DFT results

DFT-HSE06 predicts that LuPt3B (space group P4mm) has a calculated bandgap energy of 0.00 eV. DFT-r2SCAN gives Ca3Sr3As4P2 (space group P-62m) a formation energy per atom of -1.27 eV atom⁻¹. TASK predicts that Cd2N2Se3S3 (space group P1) has a calculated bandgap energy of 0.00 eV. DFT-PBEsol predicts that ScInO3 (space group R-3) has a bulk modulus B of 177 GPa. DFT-r2SCAN predicts that Au2MgSiO4 (space group C2/m) has an average distance from the Au site to its 2 nearest neighbors of 2.105 angstrom. DFT (LDA) predicts that TeAsBr (space group P63mc) (on the lattice of TeAsCl) (remark: without LO-TO splitting) has a maximum zone-center phonon frequency (no LO-TO splitting) of 252 1/cm. DFT-PBEsol gives MoW2Mn6Pt3 (space group C2/m) a DOS within ~0.4 eV of EF of 0.889 states/eV per atom, a spin polarisation in the vicinity of the Fermi level of -23.28 %, a G_VRH of 152.2 GPa, an E_VRH of 386.5 GPa, a highest Γ-point phonon frequency of the simulation cell of 269.8 1/cm and a largest on-site spin moment of 1.154 μB. DFT-PBEsol predicts that LiRhS2 (space group P-3m1) has a cell volume per atom of 15.3 Å3/atom. DFT-HSE06 predicts that La3Y3Bi3Te2Se (space group Cm) (under an applied pressure of 3 GPa) has a DOS within ~0.4 eV of EF of 0.373 states/eV per atom. HISS+SOC predicts that PtAg3Zn4 (space group P4/mmm) has a calculated bandgap energy of 0.00 eV. r2SCAN+D3(BJ) predicts that chalcopyrite copper aluminum diselenide has a cell volume per atom of 21.3 Å3/atom. In the lab, CuAlSe2 (I-42d) shows a volume of 21.54 Å³/atom (diffraction). PET-MAD-S 1.6 (machine-learned potential) predicts that In2B3P4As (space group R3m) has a G_VRH of 46.74 GPa, an E_VRH of 120.3 GPa, a C11 of 149.3 GPa, a C12 of 35.23 GPa, a C13 of 70.09 GPa and a C33 of 238.5 GPa. SevenNet-l3i5+D3(BJ) (machine-learned potential) predicts that CaMg5P4 (space group P-3m1) (+1.6% biaxial strain in the (0001) plane) has a total energy per atom referenced to zero strain of 4.185 meV/atom and a direction-averaged in-plane stress σip (positive for tension) of 2.061 GPa. DFT-PBEsol gives GaAuBi2 (space group R3m) (under an applied pressure of 3 GPa) a lowest optical phonon frequency at Γ (imaginary shown as negative) of 18.77 1/cm. DFT-PBEsol gives In2Al2N3As (space group P-4m2) a formation energy per atom of -0.54 eV atom⁻¹. DFT-r2SCAN gives Li3Te2 (space group P-3m1) a formation energy per atom of -0.90 eV atom⁻¹. DFT-r2SCAN gives wurtzite CdSe (space group P63mc) (+0.5% biaxial strain in the (10-10) plane) a lowest optical phonon frequency at Γ (imaginary shown as negative) of 34.27 1/cm, a κl,avg (300 K) of 7.908 W m⁻¹ K⁻¹, a basal-plane (⊥ c) lattice thermal conductivity at T = 300 K of 7.774 W m⁻¹ K⁻¹, a phonon thermal conductivity along the c-axis at 300 K of 8.178 W m⁻¹ K⁻¹ and a κl,avg (300 K, no isotope scattering) of 8.082 W m⁻¹ K⁻¹. Experiment gives unstrained CdSe (P63mc) a thermal conductivity of 9 W/(m K) (300 K, approximate). Experiment gives unstrained CdSe (hexagonal, point group 6mm, P63mc) a thermal conductivity of 6.2 W/(m K) (single crystal, in the basal plane, 293 K) and a thermal conductivity of 6.9 W/(m K) (single crystal, along c, 293 K). SevenNet-0 (machine-learned potential) predicts that Ga2PAs (space group P3m1) ((0001) in-plane biaxial strain of +1%) has a total energy per atom referenced to zero strain of 1.663 meV/atom and a direction-averaged in-plane stress σip (positive for tension) of 1.187 GPa. DFT-PBEsol predicts that Ta2Mn2IrRh3 (space group Fmmm) has a formation energy per atom of -0.44 eV atom⁻¹. PET-OMat-S (machine-learned potential) predicts that Mg2La3Zn (space group Cmmm) has a lowest optical phonon frequency at Γ (imaginary shown as negative) of 31.82 1/cm. rev-vdW-DF2+U predicts that NaRuPb2O6 (space group R3) has a DOS within ~0.2 eV of EF of 0.348 states/eV per atom, a spin polarisation in the vicinity of the Fermi level of 22.17 % and a largest on-site spin moment of 0.951 μB. DFT-r2SCAN gives ZnLaScCd (space group I-4m2) (same cell size and shape as MgLaScCd) a DOS within ~0.2 eV of EF of 1.139 states/eV per atom and a Fermi velocity averaged over the Fermi surface of 2.832 10⁵ m/s. DFT (LDA) predicts that Ta2TiMoP4 (space group P3m1) has a cell volume per atom of 14.8 Å3/atom. CAM-B3LYP predicts that Cs2Pb2I2Cl3Br (space group Amm2) (shear strain of +5.4% between the [100] and [001] directions) has a total energy per atom referenced to zero strain of 1.838 meV/atom and a τ_shear of 0.273 GPa.